Simulation summary

PET-MAD-S 1.6 (machine-learned potential) predicts that trigonal C6Mo3TaW2 (P3m1) (biaxially strained by +0.75% in the (0001) plane) has a volume of 11 Å³/atom.

SCAN predicts that orthorhombic AlCl2CrO2 (Pmm2) (uniaxially strained by +3% along [010]) has a net moment of 0.5 μB/atom.

DFT (PBEsol) gives a sheet of GeSb2Te4 an ionization energy of 4.9 eV.

r2SCANh gives orthorhombic PbSc2Se4 (Pnma) a computed band gap of 2.1 eV.

SCAN predicts that rhombohedral F3N3Ni2Ti2 (R3) has a net moment of 0.4 μB/atom.

SevenNet-l3i5 (machine-learned potential) gives rhombohedral ordered Ga0.5Al1.5S3 (R-3) a volume of 18 Å³/atom.

DFT-LDA gives cubic hafnium disulphide (HfS2) (Pa-3) (remark: doubtful: it includes the strain energy of another functional's geometry) an energy relative to the octahedral (1T) structure of 255.0 meV/atom.

WC gives tetragonal CdGe2In2 (I4_1/amd) a computed band gap of 0.0 eV.

GFN1-xTB (tight binding) predicts that hexagonal boron nitride (BN) (P-6m2) has a shear modulus (Hill average) of 78.63 GPa, a Young's modulus (Hill average) of 195.1 GPa, an elastic constant C11 of 837.4 GPa, an elastic constant C12 of 238.8 GPa and an elastic constant C13 of 0.90 GPa. Experiment gives BN (hexagonal, P63/mmc) a Young's modulus of 85.5 GPa (ceramic, 298 K, hot-pressed, parallel to pressing direction). Experiment gives BN (zincblende, F-43m) a shear modulus of 410 GPa (ceramic, resonance ultrasound spectroscopy with micromechanics correction).

DFT-LDA predicts that hexagonal ordered AlSe0.5S0.5 (P-6m2) has a volume of 22 Å³/atom.

MS2 predicts that trigonal In9Lu2Sc (P-3m1) has a density of states within about 0.4 eV of the Fermi level of 0.428 states/eV per atom.

DFT (PBE) gives orthorhombic PbS4Sc2 (Pnma) (uniaxially strained by +2% along [001]) a volume of 22 Å³/atom. Experimentally, unstrained PbS4Sc2 (Pnma) has a volume of 21.40 Å³/atom (diffraction).

DFT (PBE) gives tetragonal K2O6TaV (P4/mmm) (at 10 GPa) a volume of 12 Å³/atom.

r2SCAN+D3(BJ)-ATM gives Sc2InGaO6 (R3) (-1% biaxial strain in the (11-20) plane) a computed smallest direct gap of 4.606 eV.

DFT-LDA gives trigonal ordered W0.5Mo0.5S2 (P-3m1) (biaxially strained by +0.5% in the (0001) plane) a computed smallest direct gap of 1.463 eV. In experiments on unstrained W0.5Mo0.5S2 (alloy, P63/mmc), the smallest direct gap is 1.85 eV (photoluminescence).

revPBE predicts that orthorhombic CCo2Se (Pmn2_1) has a density of states within about 0.2 eV of the Fermi level of 0.693 states/eV per atom.

MACE-MPA-0 (machine-learned potential) predicts that ScInO3 (Pm-3m) has a volume of 14 Å³/atom.

PET-OMat-S (machine-learned potential) gives rhombohedral Ni2PtRu2Si10 (R3m) a bulk modulus of 148 GPa.

DFT (PBEsol) gives cubic BaO6SnSrZr (F-43m) a volume of 14 Å³/atom.

r2SCAN meta-GGA gives ZrTaMo2Si4 (Pmm2) an energy of formation of -0.2 eV/atom.

DFT (PBEsol) gives hexagonal ErGa2 (P6/mmm) (biaxially strained by +1% in the (10-10) plane) a density of states within about 0.2 eV of the Fermi level of 1.863 states/eV per atom, a mean Fermi velocity of 1.631 10⁵ m/s, a spin polarisation near the Fermi level of -74.33 %, a largest spin moment on one atom of 2.481 μB, an energy relative to the unstrained cell of 1.691 meV/atom and a mean in-plane stress, positive in tension of 1.389 GPa.

MACE-MPA-0+D3(BJ) (machine-learned potential) gives monoclinic N5Sc3Y2 (C2/m) (biaxially strained by -0.75% in the (001) plane) a volume of 12 Å³/atom.

PET-MAD-S 1.6+D3(BJ) (machine-learned potential) predicts that cubic BYNO (Ba2YNbO6) (Fm-3m) (remark: without LO-TO splitting) has a top optical phonon of 796 cm-1. Measurements on it find a highest zone-centre phonon of 806 cm⁻¹ (powder, Raman).

HSE06@PBE gives a 2D form of Bi2SeTe2 (biaxial in-plane strain ε = -1%) an ionization energy of 5.5 eV.

PET-OMAD-S (machine-learned potential) gives NaNbO3 (R3c) a volume of 12 Å³/atom. When NaNbO3 (R3c) is measured, the volume is 11.93 Å³/atom (84 K, diffraction).

DFT (PBEsol) predicts that rocksalt titanium monocarbide (biaxially strained by +2% in the (111) plane) (remark: doubtful) has a mean Fermi velocity of 5.186 10⁵ m/s.

DFT (PBEsol) predicts that a sheet of BiSbSeTe2 (+1.5% biaxial strain in its plane) has a hole mass (harmonic mean over directions) of 0.511 m_e, an energy relative to the unstrained cell of 3.035 meV/atom and a mean in-plane stress, positive in tension of 1.153 N/m.

HSE03 gives Pb2TiSnO6 (P4mm) a computed smallest direct gap of 3.082 eV.

DFT (PBE) predicts that trigonal AlN3Sc2 (P-3m1) has a hole mass (harmonic mean over directions) of 0.435 m_e.

DFT (PBEsol) gives hexagonal ordered Zr0.5Ti0.5N (P-6m2) (biaxially strained by +1.5% in the (0001) plane) a lattice constant a of 3.094 Å, a lattice constant c of 5.224 Å, a density of 6.408 g/cm³, a mean distance to the nearest neighbour of 2.195 Å, a shortest distance from N to its first shell of neighbours of 2.176 Å and a longest distance from N to its first shell of neighbours of 2.251 Å.

WC predicts that cubic Ag2CdSc (Fm-3m) has a density of states within about 0.2 eV of the Fermi level of 0.631 states/eV per atom and a mean Fermi velocity of 5.173 10⁵ m/s.

r2SCAN meta-GGA predicts that hexagonal GaInS6Y2 (P-6m2) has a volume of 24 Å³/atom.